TaNb5P6 (tantalum niobium phosphide) [Imm2, orthorhombic], (010) face, t_film = 10.0 Å
functional: r2SCAN
calculated band gap E_g: 0.0 eV

GeSb2Se2Te2 [R3m, rhombohedral], two-dimensional crystal, 1L
functional: rev-vdW-DF2
calculated band gap E_g: 0.6 eV

Ga3Al2AsSb4 [Cm, monoclinic]
functional: PBE0@PBE
calculated band gap E_g: 1.9 eV

AlB3N4 [P-43m, cubic]
functional: PBE0
calculated band gap E_g: 5.7 eV

ordered ZnS0.5Se0.5(11-20) surface [P3m1, trigonal], t_film = 9.9 Å
functional: PBE
calculated band gap E_g: 2.1 eV

TiSiO4(100) surface [Cmmm, orthorhombic], t_film = 12.5 Å
functional: HSE06
calculated band gap E_g: 2.8 eV

wurtzite CdS(10-10) surface, t_film = 14.6 Å
functional: HSE06@PBE
calculated band gap E_g: 2.2 eV
observed: bulk CdS (P63mc): band gap = 2.4 eV (295 K)

ordered Cd0.5Zn0.5S [P-4m2, tetragonal]
functional: HSE06@PBE
calculated band gap E_g: 2.5 eV

Ta2O5 (tantalum oxide) [Cmmm, orthorhombic], (010) face, t_film = 19.5 Å
functional: HSE06@PBE
calculated band gap E_g: 2.8 eV
observed: bulk Ta2O5 (Amm2): band gap = 4.0 eV (powder, diffuse reflectance)

HfZr2TiO8 (hafnium zirconium titanium oxide) [I-4, tetragonal]
functional: r2SCAN
calculated band gap E_g: 3.8 eV

ordered Zr0.5Ti0.5Si, film with its surfaces parallel to the (100) planes, roughly 10 angstroms thick, using the ordered phase's crystallographic axes, outermost zirconium atoms replaced by niobium
functional: r2SCAN
calculated band gap E_g: 0.0 eV

NaTlGeF6(110) surface [F-43m, cubic], t_film = 8.8 Å
functional: PBEsol
calculated band gap E_g: 5.2 eV